CuInO5Y2 (space group P3m1); LDA+U; average volume per atom: 13.0 Å³ per atom
AsAu2Ca2Sb (space group P3m1); TM; calculated energy gap: 0.00 eV
Ag4BiPt4 (space group I4/mmm); HSE06; electronic density of states near the Fermi level (within about 0.2 eV): 0.340 states/eV per atom
Cu3Au-type Ir3Ti, under 4 GPa; r2SCAN; average volume per atom: 14.1 Å³ per atom [measured: Ir3Ti (Pm-3m) at ambient pressure: volume = 14.36 Å³/atom (diffraction)]